Computed values

PBE predicts that Cl4CoLi2 in Cmmm has a largest local spin magnetic moment μ_spin of 2.444 μB. In the lab, it shows an ordered moment of 2.19 μB (for Co, in a crystal that orders only below 7 K, at 3.5 K, by neutron diffraction, on a powder).
PET-OMat-S (machine-learned potential) predicts that AlAs6Ga2In3 in P3m1 has a ΔEf of -0.28 eV/atom.
PBEsol predicts that CdO2Zn in P3m1 (+1.5% uniaxial strain along [0001]) has an average volume per atom of 14.0 Å³/atom.
PBE gives MnP-type PtSi a d_max from Si to its first coordination shell of 2.891 Å.
r2SCAN+rVV10 gives AlAs3Ga2 in P3m1 an average volume per atom of 22.6 Å³/atom.
r2SCAN gives CoSi2Ta in Pmmm a N(E) within ~0.2 eV of EF of 0.631 states/eV per atom and a ⟨vF⟩ of 3.443 10⁵ m/s.
optB88-vdW predicts that LuO3Y in P-3m1 has a calculated Eg^dir of 4.179 eV.
PBE+U predicts that HgO10V4 in C2/m has a ΔEf of -2.15 eV/atom.
PBEsol gives Pb2ZrNbO6 in P4mm (at 7.5 GPa) an average volume per atom of 13.2 Å³/atom.
PBE gives FeMoTi2 in P2/m a N(E) within ~0.2 eV of EF of 1.124 states/eV per atom, a ⟨vF⟩ of 3.107 10⁵ m/s, a degree of spin polarisation around EF of -2.00 % and a largest local spin magnetic moment μ_spin of 0.939 μB.
PBEsol predicts that Sc2InGaO6 in P-6m2 has a me* of 0.39 m₀.
r2SCAN gives AgBr3K2 in P-3m1 a calculated Eg^dir of 3.086 eV.
PBEsol predicts that FeNbSb in F-43m has a softest optical mode frequency at q = 0 (negative if unstable) of 211.9 cm⁻¹.
AM05 predicts that Hf2O8SiTi in I-4m2 (+2.4% uniaxial strain along [110]) has an energy relative to the unstrained structure of 2.878 meV/atom and a uniaxial normal stress (compression negative) of 3.674 GPa.
MACE-MPA-0 (machine-learned potential) gives Cr3MoN2 in Imm2 a ΔEf of -0.28 eV/atom.
GFN1-xTB (tight binding) predicts that Ge7Si in P3m1 has an average volume per atom of 24.0 Å³/atom.